1. trigonal ZnAg2Sb (P-3m1, #164): r2SCAN+rVV10 magnetic moment 0.00 μ_B/atom
2. trigonal Fe2Bi2O5 (P-3, #147): r2SCAN+U+rVV10 magnetic moment 0.00 μ_B/atom
3. Cs8TeSe3 (Pm): r2SCAN meta-GGA magnetic moment 0.00 μ_B/atom
4. cubic Mn4N3 (Pm-3m, #221): r2SCAN meta-GGA magnetic moment 0.02 μ_B/atom
5. orthorhombic PdSi6 (Pmm2, #25): r2SCAN meta-GGA magnetic moment 0.00 μ_B/atom
6. tetragonal Mn2VLa (P4/nmm, #129): r2SCAN meta-GGA (remark: the magnetic order is undecided) magnetic moment 0.27 μ_B/atom
7. hexagonal Mn2HfC2 (P63/mmc, #194): r2SCAN meta-GGA magnetic moment 0.87 μ_B/atom
8. rhombohedral Mg2SeBr2 (R-3m, #166): r2SCAN+rVV10 magnetic moment 0.00 μ_B/atom
9. MnScThO5 (P-1): r2SCAN+U magnetic moment 0.00 μ_B/atom
10. orthorhombic RuZr2O6 (Pmn21, #31): r2SCAN meta-GGA magnetic moment 0.00 μ_B/atom
11. orthorhombic Pd3Se (Cmcm, #63): r2SCAN meta-GGA magnetic moment 0.00 μ_B/atom
12. trigonal Ni2CoTiSb4 (P-3m1, #164): r2SCAN+rVV10 (remark: the magnetic order is undecided) magnetic moment 0.00 μ_B/atom
13. VMnFeGa (F-43m): r2SCAN meta-GGA magnetic moment 1.09 μ_B/atom [lab value: VMnFeGa (alloy, disordered L2_1-type Heusler, Fe/Mn mixed 50:50, Fm-3m): saturation moment per atom 0.23 μB (5 K, isothermal magnetization)]
14. orthorhombic TiInO (Cmc21, #36): r2SCAN meta-GGA magnetic moment 0.00 μ_B/atom
15. CoCrO4H2 (R-3m): r2SCAN+U magnetic moment 0.00 μ_B/atom
16. rhombohedral TcLiO3 (R3c, #161): r2SCAN meta-GGA magnetic moment 0.00 μ_B/atom